MgTiAu4 (space group #65) / rMS-RPBEl (remark: doubtful: it includes the strain energy of another functional's geometry) / enthalpy of formation: -0.57 eV atom⁻¹
Mg2ZrPt3 (space group #123) / MACE-MPA-0 (machine-learned potential) / cell volume per atom: 16.9 A^3/atom
Y4AsP2Te (space group #65), on the lattice of Sc4AsP2Te / HSE06 / DOS within ~0.2 eV of EF: 0.174 states/eV per atom
TaFeIr2 (space group I-4m2) / optB88-vdW (remark: not the ground state) / DOS within ~0.2 eV of EF: 1.067 states/eV per atom / Fermi velocity averaged over the Fermi surface: 2.544 10⁵ m/s / near-EF spin polarization: 3.82 % / largest atomic spin magnetic moment: 2.290 μB
CoAl2Cu (space group #123) / r2SCAN / DOS within ~0.4 eV of EF: 0.287 states/eV per atom / near-EF spin polarization: -4.75 % / frequency of the highest optical mode at Γ in the computed cell: 396.5 cm⁻¹ / largest atomic spin magnetic moment: 0.813 μB
Hg6ZnS2Se5 (space group #160), on the lattice of Cd6ZnS2Se5 / r2SCAN / lowest zone-center optical phonon frequency (negative if imaginary): 12.33 cm⁻¹
ordered Sn0.5Ge0.5As (space group #8) / PBEsol+D3(BJ) (remark: doubtful: it includes the strain energy of another functional's geometry) / enthalpy of formation: 0.01 eV atom⁻¹
LiC2O2 (space group #12) / r2SCAN / lowest zone-center optical phonon frequency (negative if imaginary): 89.77 cm⁻¹
AuAgCl6 (space group R-3) / HSE06 / a: 6.386 angstrom / c lattice constant: 17.21 angstrom / mass density: 4.241 g cm⁻³ / average nearest-neighbor distance: 2.387 angstrom / shortest Ag nearest-neighbour distance: 2.728 angstrom / longest Ag bond length in the first coordination shell: 2.728 angstrom
ScGa3Al2N6 (space group #115) / PBEsol / calculated Eg (direct): 2.478 eV
InB3N4 (space group #8) / PBEsol (remark: doubtful) / total (electronic + ionic) dielectric constant: 12.8
ZnS (space group #156) / PET-OMat-S+D3(BJ) (machine-learned potential) / cell volume per atom: 19.5 A^3/atom [experimental value: ZnS (4-layer polytype, P63mc): volume = 19.81 Å³/atom (diffraction)]
LiCuZn2 (space group #71) / PBEsol / e-ph resistivity at 300 K (I ∥ ab): 4.441 μΩ cm / ρph(300 K) along c: 4.520 μΩ cm / electron-phonon mass enhancement parameter λ: 0.330 / electron mean free path at 300 K: 17.89 nm
Ga2AlAs2P (space group #8) / PBEsol / calculated band-gap energy: 1.07 eV
Ti3SeO5 (space group #157) / LDA / lowest zone-center optical phonon frequency (negative if imaginary): 61.37 cm⁻¹
ordered Ge0.5Si2.5C (space group #25), +2.4% uniaxial strain along [100] / r2SCAN / longest Si bond length in the first coordination shell: 2.293 angstrom / average strain perpendicular to the loading direction: -0.515 %
ordered Cu2Si0.5Ge0.5Se3 (space group #8) / PBEsol / shear modulus (VRH average): 28.20 GPa / polycrystalline Young's modulus (Hill): 74.88 GPa / frequency of the highest optical mode at Γ in the computed cell: 401.9 cm⁻¹ / energy relative to the composition-weighted average of Cu2GeSe3 and Cu2SiSe3 in their Imm2 forms: -1.304 meV atom⁻¹ / Poisson's ratio (Hill): 0.328 / longitudinal wave velocity of the polycrystalline aggregate: 4.461 km/s
Si2C3 (space group #119) / r2SCAN (remark: without LO-TO splitting) / highest-frequency Γ mode without LO–TO splitting: 1031 cm⁻¹
Y2SnMoO8 (space group #82) / r2SCAN (remark: without LO-TO splitting) / highest-frequency Γ mode without LO–TO splitting: 861 cm⁻¹
BaCu2SiS3Se (space group #1), on the lattice of BaCu2GeS3Se / AM05 / calculated band-gap energy: 1.36 eV
NbS2 (space group #166), -1% biaxial strain in the (0001) plane / GFN1-xTB (tight binding) / DOS within ~0.2 eV of EF: 1.048 states/eV per atom / Fermi velocity averaged over the Fermi surface: 2.085 10⁵ m/s / E_strained − E_unstrained: 0.712 meV atom⁻¹ / mean in-plane normal stress in the tension-positive convention: -1.020 GPa
MgLuNO (space group #123) / LDA / hole conductivity effective mass (directional harmonic mean): 0.209 m₀ / shear modulus (VRH average): 138.8 GPa / polycrystalline Young's modulus (Hill): 331.7 GPa / C11: 348.9 GPa / C12: 78.37 GPa
Rh2Cu3 (space group #166), +1.5% biaxial strain in the (0001) plane, other dimensions held / r²SCAN+SOC / DOS within ~0.2 eV of EF: 0.881 states/eV per atom / E_strained − E_unstrained: 8.293 meV atom⁻¹ / mean in-plane normal stress in the tension-positive convention: 6.665 GPa
kesterite-type Cu2ZnSnSe4, -3% uniaxial strain along [001], other dimensions held / PET-OMAD-S (machine-learned potential) / E_strained − E_unstrained: 5.335 meV atom⁻¹ / uniaxial stress σ (positive in tension): -2.552 GPa